Computed values

| Crystal | Space group | Theory | Calculated E_gap [eV] | experiment |
|---|---|---|---|---|
| monoclinic Sr₂Sb₂O₂S₃ | C2/m | BLYP | 1.15 | Sr2Sb2O2S3 (P21/c): band gap 2.44 eV (powder, diffuse reflectance) |